Calculated properties

Calculations on orthorhombic In1 Li1 O6 Si2 (C222) with SCAN yield a computed smallest direct gap of 4.307 eV.
Calculations on monoclinic C2 Cl4 S2 (P2_1/c) (P = 3 GPa) with rVV10 yield a computed smallest direct gap of 2.596 eV.
With hybrid DFT (HSE06), we obtain for tetragonal B4 C1 O4 (I-4) (P = 5 GPa) a computed band gap of 7.05 eV.
With DFT-PBEsol, we obtain for rhombohedral As1 Ba1 H1 (R3m) an elastic constant C13 of 22.16 GPa, an elastic constant C33 of 42.61 GPa, an elastic constant C44 of 24.82 GPa, a Poisson's ratio (Hill average) of 0.270, a longitudinal speed of sound in a polycrystal of 3.455 km/s and a transverse speed of sound in a polycrystal of 1.940 km/s.
With DFT-PBEsol, we obtain for orthorhombic Mo1 O8 V2 (Cmm2) (ε_biax = +2% in the (001) plane, all other strains zero) (remark: doubtful) a mean electronic relative permittivity of 6.568 and a long-wavelength refractive index (mean over directions) of 2.563.
Calculations on tetragonal Co2 Hf1 Si2 (I4/mmm) (biaxially strained by -1.5% in the (100) plane) with DFT-PBEsol yield a volume of 12.8 Å³/atom.
Calculations on monoclinic Na2 Sb1 Te4 Y1 (P2/m) with DFT (r2SCAN) yield a computed band gap of 1.22 eV.
With SCAN+rVV10, we obtain for tetragonal SiCl4 (silicon(IV) chloride) (I-42m) a formation energy of -1.48 eV/atom.
Calculations on monoclinic Ba2 Ca4 S1 Se5 (C2) with DFT (r2SCAN) yield a hole mass (harmonic mean over directions) of 0.487 m_e and a highest zone-centre vibration of the computed cell of 220.1 cm⁻¹.
Calculations on cubic Ag3 F1 O4 S1 (P-43m) with DFT (r2SCAN) yield a volume of 13.8 Å³/atom.
With DFT (r2SCAN), we obtain for tetragonal CuAlO2 (copper aluminum dioxide) (I-42d) a density of 4.658 g/cm³, a mean distance to the nearest neighbour of 1.852 Å, a lattice constant a of 4.551 Å, a lattice constant c of 8.438 Å and a mean distance from the Al site to its 4 nearest neighbours of 1.765 Å. When CuAlO2 (rhombohedral, R-3m) is measured, the density is 5.104 g/cm³ (X-ray).
With PET-OMAD-S (machine-learned potential), we obtain for tetragonal H4 Hf1 Zr1 (P4/mmm) a transverse speed of sound in a polycrystal of 1.612 km/s and an elastic Debye temperature of 265.0 K.
Calculations on tetragonal Cd2 La3 (I4/mmm) with DFT-PBEsol yield a bulk modulus of 32 GPa.
With hybrid DFT (HSE06), we obtain for orthorhombic Mg1 O3 V1 (Cmcm) a lattice constant a of 5.257 Å, a lattice constant b of 10.08 Å, a lattice constant c of 5.217 Å, a density of 2.962 g/cm³, a mean distance to the nearest neighbour of 1.817 Å and a shortest distance from V to its first shell of neighbours of 1.633 Å.
Calculations on rhombohedral Ca2 S1 Se1 (R3m) with DFT (r2SCAN) yield a volume of 25.0 Å³/atom.
With DFT-PBEsol, we obtain for trigonal C4 Hf1 Si1 Ti2 (P3m1) an elastic Debye temperature of 448.1 K.
With vdW-DF-cx, we obtain for Cu3Ge (Pm-3m) a computed band gap of 0.00 eV.
With DFT (r2SCAN), we obtain for rhombohedral Cd1 Hf1 N2 (R-3m) (biaxially strained by -1.6% in the (0001) plane) a lattice constant a of 3.233 Å, a lattice constant c of 16.44 Å, a density of 10.68 g/cm³, a mean distance to the nearest neighbour of 2.260 Å, a shortest distance from Cd to its first shell of neighbours of 2.446 Å and a longest distance from Cd to its first shell of neighbours of 2.446 Å.
With PBEsol+D3, we obtain for trigonal As1 Mg2 Sb1 Sr1 (P3m1) a volume of 26.4 Å³/atom.
Calculations on trigonal Ga1 In5 S3 Se3 (P3m1) (biaxially strained by +0.75% in the (0001) plane) with rVV10 yield a volume of 28.3 Å³/atom.
With DFT-PBEsol, we obtain for Pb4ZnTeSe4 (I4/m) a formation energy of -0.43 eV/atom.
Calculations on CsYZnSe3 (Cmcm) with DFT-PBEsol yield a volume of 29.2 Å³/atom. When it is measured, the volume is 29.82 Å³/atom (153 K, diffraction).
With DFT (r2SCAN), we obtain for rhombohedral Mg3V2O8 (magnesium orthovanadate) (R-3m) (remark: without LO-TO splitting) a highest zone-center phonon frequency of 875 cm-1.
Calculations on monoclinic S3 Sn2 Te1 (Pm) (in the unit cell of W2S3Te) with r2SCAN+rVV10 yield a density of states within about 0.2 eV of the Fermi level of 0.333 states/eV per atom.
Calculations on Rb3KI4 (Cmmm) (-3% biaxial strain in the (001) plane, other dimensions held) with hybrid DFT (HSE06) yield a computed band gap of 4.95 eV.
Calculations on CoNiCuAl3 (P3m1) (-0.8% biaxial strain in the (11-20) plane) with DFT (r2SCAN) yield a lattice constant a of 4.042 Å, a lattice constant c of 4.978 Å, a density of 6.141 g/cm³, a mean distance to the nearest neighbour of 2.439 Å, a shortest distance from Co to its first shell of neighbours of 2.454 Å and a longest distance from Co to its first shell of neighbours of 2.859 Å.
Calculations on In3Al2P2As3 (R3m) (on the lattice of In3Ga2P2As3) with DFT (r2SCAN) yield a mean distance to the nearest neighbour of 2.489 Å and a mean distance from the Al site to its 4 nearest neighbours of 2.470 Å.
With Tersoff (force field), we obtain for α-quartz SiO2 (P3221) (+0.5% uniaxial strain along [0001]) an energy relative to the unstrained cell of 0.075 meV/atom and a uniaxial stress, positive in tension of 0.316 GPa.
Calculations on hexagonal Ag1 Si1 Y1 (P-62m) with DFT-PBEsol yield a lattice constant a of 6.945 Å, a lattice constant c of 4.156 Å, a density of 6.452 g/cm³ and a mean distance to the nearest neighbour of 2.747 Å.
Calculations on rhombohedral Bi2 Na1 O6 Sc1 (R3) (biaxially strained by -3% in the (0001) plane) with r2SCAN+D3(BJ) yield a lowest optical phonon at the zone centre (negative if imaginary) of 112.3 cm⁻¹, a mean electronic relative permittivity of 5.569 and a long-wavelength refractive index (mean over directions) of 2.360.
With MACE-MPA-0 (machine-learned potential), we obtain for rhombohedral Ge1 S1 Se1 Sn1 (R3m) a formation energy of -0.30 eV/atom.
Calculations on orthorhombic Al3 In1 P4 (Pmm2) with DFT (r2SCAN) (remark: without LO-TO splitting) yield a highest zone-center phonon frequency of 443 cm-1.